DFT results

- Li6ZnO4 in P42/nmc, +0.5% biaxial strain in the (001) plane: PBE volume 9 Å³ per atom
- Fe3Co2Mn in No. 164, (0001) plane strained biaxially by +0.5%: PBEsol volume 11 Å³ per atom
- Y3Ga2N5 in No. 166: MACE-MPA-0 (machine-learned potential) volume 13 Å³ per atom
- GaAl3PAs3 in No. 160: PET-MAD-S 1.6 (machine-learned potential) volume 22 Å³ per atom
- Hf5C4N in No. 166, (0001) plane strained biaxially by +1.2%: PBEsol volume 12 Å³ per atom
- ScGaAlN3 in No. 156: PBE volume 10 Å³ per atom
- fluorite cadmium fluoride: PBE volume 14 Å³ per atom [experiment: volume = 13.03 Å³/atom (diffraction)]
- NbMo3Se8 in Pmm2, +3% uniaxial strain along [001]: PBE+D3(BJ) volume 20 Å³ per atom
- Rb2CuInF6 in Fm-3m: PBEsol volume 16 Å³ per atom
- hcp yttrium in No. 194: SCAN volume 33 Å³ per atom [experiment: volume = 33.79 Å³/atom (diffraction)]
- Sc4GeTe7 in P-3m1: rev-vdW-DF2 volume 29 Å³ per atom
- Tl3Al3P3SbAs2 in No. 157, at 4 GPa: PET-MAD-S 1.6 (machine-learned potential) volume 25 Å³ per atom
- SnSi4C3Ge2 in No. 156: rVV10 volume 15 Å³ per atom
- In4PAs3 in No. 215, +1.6% [111] uniaxial strain: MS2 volume 28 Å³ per atom
- CuPt-ordered In2AsSb: PBE volume 33 Å³ per atom
- LiCr3O8 in No. 58: r²SCAN (remark: not the ground state) volume 12 Å³ per atom
- thortveitite-type indium germanate, (001) plane strained biaxially by -1.5%: PET-OMat-S (machine-learned potential) volume 13 Å³ per atom [experiment: unstrained In2Ge2O7 (C2/m): volume = 12.73 Å³/atom (300 K, diffraction)]
- HfTiB2 in Pmc21, -1.5% biaxial strain in the (001) plane: PBEsol volume 11 Å³ per atom
- Ca2TiSiO6 in Fm-3m, +4.5% biaxial strain in the (001) plane: PBEsol volume 11 Å³ per atom [experiment: unstrained Ca2TiSiO6 (Fm-3m): volume = 10.17 Å³/atom (diffraction)]
- MgZnGe2O4 in No. 6: PBE volume 16 Å³ per atom
- NiFe7B4 in No. 35: PET-OMat-S (machine-learned potential) volume 9 Å³ per atom
- Zr4MoC5 in No. 166, +2.4% [0001] uniaxial strain: r²SCAN volume 13 Å³ per atom
- Ni2Al in No. 164, +4.5% [11-20] uniaxial strain: PBEsol volume 11 Å³ per atom
- PTO (PbTiO3) in No. 38: r²SCAN volume 13 Å³ per atom [experiment: PbTiO3 (P4mm): volume = 12.62 Å³/atom (298 K, diffraction)]
- LiFeN in No. 186: PBEsol volume 10 Å³ per atom
- molybdenum trisulfide (MoS3) in No. 74: PET-OMAD-S (machine-learned potential) volume 18 Å³ per atom
- GeSi3O8 in No. 143: PBEsol volume 16 Å³ per atom
- Al2NP in R3m, -2.4% biaxial strain in the (0001) plane: LDA volume 14 Å³ per atom
- GaIn2BN4 in No. 8, at 4 GPa: PBE volume 12 Å³ per atom
- rock-salt hafnium nitride, at 4.5 GPa: TPSS volume 11 Å³ per atom [experiment: HfN (Fm-3m) at ambient pressure: volume = 11.53 Å³/atom (diffraction)]
- aluminum antimonide (AlSb) in No. 216, +0.8% [110] uniaxial strain: r2SCAN+rVV10 volume 29 Å³ per atom [experiment: unstrained AlSb (F-43m): volume = 28.86 Å³/atom (diffraction)]
- TiIn in No. 166: PBE volume 20 Å³ per atom